Calculated properties

Q: What does r²SCAN+rVV10 give for GaY2Se (20-21) (P63/mmc, no. 194)?
A: The specific surface energy is 0.77 J m-2.

Q: What does DFT (r2SCAN) give for Y3AsTe3 (001) (P21/m, no. 11) (remark: on (001), O next to Y, H to Te and Y)?
A: The DFT-r2SCAN reaction barrier for H2O dissociation from the adsorbed molecular precursor is 1.02 eV, the dissociative adsorption barrier of gas-phase H2O (r2SCAN) is 0.07 eV, the r2SCAN final-state (FS) energy of H2O split into neighbouring adsorbates is -0.06 eV and the TS energy for H2O bond scission calculated with the r2SCAN meta-GGA is 0.074 eV.

Task: estimate the r²SCAN+rVV10, against HSE06's band edges result for the magnesium interstitial (Mg_i) in HgAg2GeTe2S2 (C2, no. 5).
Answer: donor ionization energy 0.05 eV and deepest defect transition level, from the nearer of the VBM and CBM 0.05 eV

Task: estimate the DFT (r2SCAN) result for interstitial Cl in HfZr4O (C2/c).
Answer: Cl binding energy (one added atom) 1.35 eV, excess volume of the cell with one added Cl atom over the pristine cell 14.8 Å3 and Cl-induced change in net cell magnetic moment (one atom added) 0.00 μ_B

Q: What does r²SCANh give for La3SbO7 (Cmcm, no. 63)?
A: The magnetic moment is 0.00 Bohr magnetons per atom.

Q: What does r²SCAN+rVV10 give for CdMgGe2P4 (I-4, no. 82)?
A: The density ρ is 3.83 g/cc, the energy relative to competing phases is 5 meV per atom and the cohesive energy Ec is 3.46 eV per atom.

Task: estimate the DFT (r2SCAN) result for Pt40Fe15Zr (P1, no. 1).
Answer: magnetic moment 1.12 Bohr magnetons per atom

Q: What does DFT (r2SCAN) give for Mg2BiO4 (Fd-3m, no. 227)?
A: The bulk elastic modulus is 134 GPa.

Q: What does DFT (r2SCAN) give for Au5AgGe (P4/mmm, no. 123)?
A: The bulk elastic modulus is 123 GPa.

As measured, ZrGeTe (P4/nmm) has a band gap of 0 eV (tetragonal ZrSiS-type (PbFCl-type), metallic, no gap).
Q: What does DFT (LDA) give for ZrGeTe (P4/nmm, no. 129)?
A: The calculated Eg is 0.00 eV.

Q: What does r²SCAN+U+rVV10 give for Mn7Sb10O18I8 (P-1, no. 2)?
A: The average volume per atom is 21.4 Å³/atom.

Q: What does r²SCAN+U give for WCrBa2O6 (100) (I4/mmm, no. 139) (on: cation) (remark: with the H2O split)?
A: The E_ads(H2O) on a metal or metalloid ion is -1.75 eV and the cation-site adsorption energy of CO relative to that of H2O is 0.75 eV.

Task: estimate the DFT (r2SCAN) result for InY3 (0001) (P63/mmc, no. 194).
Answer: electron work function 3.57 eV

Q: What does DFT (LDA) give for ordered Hg0.25Zn0.75Se (100) (P-43m, no. 215)?
A: The specific surface energy is 0.59 J m-2.

Q: What does r²SCAN+rVV10 give for MnCuTe4 (P2/m, no. 10) (remark: the magnetic order is undecided)?
A: The magnetic moment is 0.63 Bohr magnetons per atom.

Q: What does DFT (r2SCAN) give for Sn3Ni2Ho3 (Cmcm, no. 63)?
A: The ΔHf is -0.74 eV per atom.